First-principles data

[HSE06] TiPtAuCu (space group I-4m2): formation energy = -0.54 eV per atom
[HSE06] LaLuCu2O2S2 (space group P4mm): formation energy = -2.17 eV per atom
[HSE06] BaZrPt (space group P4/nmm): formation energy = -0.73 eV per atom
[mBEEF] Mo2P3 (space group P-6m2): formation energy = -0.49 eV per atom
[WC] MgMn3STe3 (space group Amm2) (remark: not the ground state; doubtful: it includes the strain energy of another functional's geometry): formation energy = -0.17 eV per atom
[OFR2] SrRh2As2 (space group I4/mmm): formation energy = -0.82 eV per atom
[MACE-MPA-0 (machine-learned potential)] W2Ni (space group Cmmm): formation energy = 0.13 eV per atom
[PET-OMAD-S (machine-learned potential)] In4Ga3P7 (space group R3m): formation energy = -0.26 eV per atom
[r2SCAN+rVV10] Cd6SeTe5 (space group Pmm2): formation energy = -0.54 eV per atom
[r²SCAN] Ba6Se3Te2S (space group C2/m): formation energy = -2.28 eV per atom
[BLYP] NiO (nickel(II) oxide) (space group R-3m): formation energy = -0.78 eV per atom; vs experiment: formation enthalpy = -239.7 kJ/mol, or -1.242 eV/atom (powder, 298 K, experimental value from Kubaschewski's thermochemical tables)
[r²SCAN] TiTaPd2Si2 (space group Amm2): formation energy = -0.36 eV per atom
[r²SCAN] TaSbO (space group P21/c): formation energy = -1.08 eV per atom
[PBEsol] Ba2NH (barium nitride hydride) (space group P-3m1): formation energy = -0.62 eV per atom
[MACE-MPA-0 (machine-learned potential)] LaRh2Pt3 (space group Cmmm): formation energy = -0.62 eV per atom
[MACE-MPA-0 (machine-learned potential)] LaAuS2 (space group C2/m): formation energy = -1.35 eV per atom
[PBEsol] MnIrGa (space group I4mm) (remark: not the ground state): formation energy = -0.21 eV per atom
[RPA@r2SCAN] ZnAl2SiN4 (space group I-42m): formation energy = -1.26 eV per atom
[PBEsol] Li2InGaS3Se (space group P1): formation energy = -0.97 eV per atom
[r²SCAN] LiBSiS4 (space group I-4): formation energy = -0.86 eV per atom
[SevenNet-l3i5 (machine-learned potential)] CaTa2O6 (calcium metatantalate) (space group P4/mmm): formation energy = -2.97 eV per atom
[MACE-MPA-0 (machine-learned potential)] CuAu2AsS4 (space group I-42m): formation energy = 0.01 eV per atom
[PET-MAD-S 1.6 (machine-learned potential)] Mg2Cd4TeSSe4 (space group C2/m): formation energy = -0.87 eV per atom
[PBEsol] SrAuP (space group P-6m2): formation energy = -0.93 eV per atom